Q: What does hybrid DFT (HSE06) give for Sc2MoO6 in I-42m?
A: The calculated E_g is 4.66 eV.

Task: estimate the DFT (PBEsol) result for the (101̄0) facet of trigonal Nb₆C₅N in P3̄1m (4.6 Å thick).
Answer: work function φ 4.18 eV

Q: What does PET-OMAD-S (machine-learned potential) give for the (100) surface of Ti5Si in Cmmm (7.8 Å film)?
A: The surface energy is 1.74 J/m².

Task: estimate the r2SCAN+D3(BJ)-ATM result for tetragonal Sc₃Pd₁₂Al in P4/mmm.
Answer: density of states within about 0.4 eV of the Fermi energy 0.637 states/eV per atom

Q: What does DFT-LDA give for the point defect V_Ti⁰ in hexagonal Ti₂RuAl₃ in P6₃/mmc (36-atom cell, μ_i = μ_i(pure element)) (remark: doubtful: it includes the strain energy of another functional's geometry)?
A: The energy of formation is 2.61 eV.

Task: estimate the DFT (r2SCAN) result for Rb substituting for K (next to 4 K, 3 Mg and 4 Sn) in K4MgCdSn2 in P-6m2 (1 in 16).
Answer: a 5.261 Å, lattice constant c 12.18 Å, doped-site bond distance d_avg, averaged over the 11 nearest neighbours 3.779 Å and change in average atomic volume 0.855 %

Task: estimate the optB88-vdW result for the point defect Zn_Ni in monoclinic NiAu₃ in C2/m (substituted fraction x = 1/8).
Answer: density of states within about 0.4 eV of the Fermi energy 0.640 states/eV per atom

Task: estimate the vdW-DF3-opt1 result for Sn substituting for Nb (site 2 of 2) in Ti2WNb2C5 in R3m (1 in 8) (remark: doubtful: it includes the strain energy of another functional's geometry).
Answer: substitution energy E_sub 5.91 eV

Task: estimate the hybrid DFT (HSE06) result for hexagonal BaIrGa₂ in P6₃/mmc.
Answer: density of states within about 0.4 eV of the Fermi energy 0.518 states/eV per atom

Task: estimate the DFT (PBEsol) result for monoclinic Ba₂Sc₂CuAgSe₆ in Pm.
Answer: enthalpy of mixing ΔH_mix from the P21/m end members BaScCuSe₃ and BaScAgSe₃ 8.666 meV atom⁻¹ and hole effective mass (harmonic mean over directions) 0.484 m_0

Task: estimate the DFT (PBEsol) result for the (112̄0) facet of rhombohedral PdNiF₂ in R3̄m (8.6 Å thick).
Answer: density of states within about 0.2 eV of the Fermi energy 0.841 states/eV per atom, spin polarization near E_F -67.53 % and largest local spin magnetic moment μ_spin 1.494 μB

Q: What does DFT (r2SCAN) give for monoclinic Cd₂Hg₂ZnS₅ in Cm?
A: The V/N is 24.4 A^3/atom.

Q: What does PBEsol+DMFT give for the point defect Cd_Ge in Heusler FeCo₂Ge (substituted fraction x = 1/8)?
A: The largest local d moment surviving at long times in the paramagnet is 2.579 μB and the maximum equal-time d-shell moment is 2.764 μB.

Q: What does DFT (r2SCAN) give for the (112̄0) facet of rhombohedral NaCrSe₂ in R3m (9.3 Å thick)?
A: The largest local spin magnetic moment μ_spin is 3.130 μB.

Task: estimate the DFT-LDA result for SnTiPtSe6 in P312 (remark: doubtful: the gap is so narrow that the bands may be crossed or inverted).
Answer: calculated E_g 0.05 eV

Task: estimate the DFT (PBEsol) result for a thin film exposing the (110) face of V₂Mo (thickness ~11 Å, Ge replacing the outermost V atoms).
Answer: mean distance to the closest neighbouring atom 2.553 Å, height difference Δz between the highest and lowest atoms 8.629 Å and nearest-neighbour distance from a substitution site to the rest of the slab 2.644 Å

Task: estimate the DFT-LDA result for the (100) surface of PdAu3In2 in C2/m (17.8 Å film).
Answer: density of states within about 0.2 eV of the Fermi energy 0.318 states/eV per atom

In the lab, CrB4 (Immm) shows a = 2.872, b = 4.748, c = 5.486 Å (293 K, diffraction, on the paper's own axes). In the lab, CrB4 (orthorhombic, Pnnm) shows a density of 4.25 g/cm³.
Q: What does DFT (r2SCAN) give for CrB4 in Immm?
A: The a is 2.848 Å, the cell length b is 4.733 Å, the lattice constant c is 5.461 Å, the D_calc is 4.297 g/cm³, the mean distance to the closest neighbouring atom is 1.796 Å and the average nearest-neighbor distance around Cr (CN = 12) is 2.162 Å.

Task: estimate the hybrid DFT (HSE06) result for a two-dimensional (2D) nanosheet of monoclinic Pb₂ZnO₂Cl₂ in C2/m (1L).
Answer: ionization energy 6.49 eV

Q: What does v2-sregTM give for the (110) facet of cubic IrNiSi in F4̄3m (7.7 Å thick)?
A: The work function φ is 5.06 eV.

Q: What does DFT (r2SCAN) give for monoclinic Nb₅PdSe₈ in Pm (two widely spaced dopants)?
A: The density of states within about 0.4 eV of the Fermi energy is 0.395 states/eV per atom and the E_int of the pair (< 0 for attraction) is 0.089 eV.

Q: What does HSE12 give for Sn substituting for Cu in B2 PdCu in Pm-3m (1 in 16)?
A: The density of states within about 0.4 eV of the Fermi energy is 0.188 states/eV per atom.

Task: estimate the DFT (PBEsol) result for monoclinic InScAl₂O₆ in Cm.
Answer: average electron effective mass 0.41 m_0

Q: What does r2SCAN+D3(BJ) give for As substituting for Se (site 6 of 8) in TiVSn2Se8 in P1 (1 in 16) (remark: doubtful)?
A: The substitution energy E_sub is 1.12 eV.

Q: What does DFT (PBEsol) give for the (100) facet of tetragonal MgZn₂S₃ in I4̄m2 (3.8 Å thick)?
A: The E_vac − E_CBM is 3.32 eV.

Task: estimate the DFT (PBEsol) result for monoclinic Mn₈P₂Sb₅As in Cm.
Answer: density of states within about 0.4 eV of the Fermi energy 0.670 states/eV per atom, spin polarization near E_F -33.22 %, largest local spin magnetic moment μ_spin 2.207 μB and enthalpy of mixing ΔH_mix from the Pm end members Mn₄PAs₃ and Mn₄PSb₃ 27.64 meV atom⁻¹

Q: What does DFT-LDA give for the (001) surface of Pd4Al in P213 (9.9 Å film)?
A: The density of states within about 0.2 eV of the Fermi energy is 0.528 states/eV per atom.

Q: What does DFT (r2SCAN) give for the point defect Ir_Co (next to 8 Co) in cubic Co₃Ga in Fm3̄m (substituted fraction x = 1/24)?
A: The a is 5.696 Å, the doped-site bond distance d_avg, averaged over the 8 nearest neighbours is 2.518 Å and the change in average atomic volume is 1.429 %.

Task: estimate the DFT (r2SCAN) result for monoclinic Zn₃CdGe₂Pb₂As₈ in C2.
Answer: average nearest-neighbor distance around Zn (CN = 4) 2.460 Å and average nearest-neighbor distance around Cd (CN = 4) 2.606 Å

Task: estimate the N12 result for tetragonal SrPdF₄ in I4/mcm.
Answer: calculated widest DOS gap near the Fermi level E_F 2.727 eV and calculated E_LUMO − E_HOMO 1.163 eV

Q: What does DFT-LDA give for the point defect C_B in tetragonal Mg₂Sc₂Ir₄B in I4/mmm (substituted fraction x = 1/4) (remark: doubtful: it includes the strain energy of another functional's geometry)?
A: The substitution energy E_sub is 1.41 eV.

Q: What does MACE-MPA-0 (machine-learned potential) give for the point defect V_Hf⁰ in rhombohedral Hf₂Zr₅C₇ in R3̄m (42-atom cell, μ_i = μ_i(pure element))?
A: The energy of formation is 8.01 eV.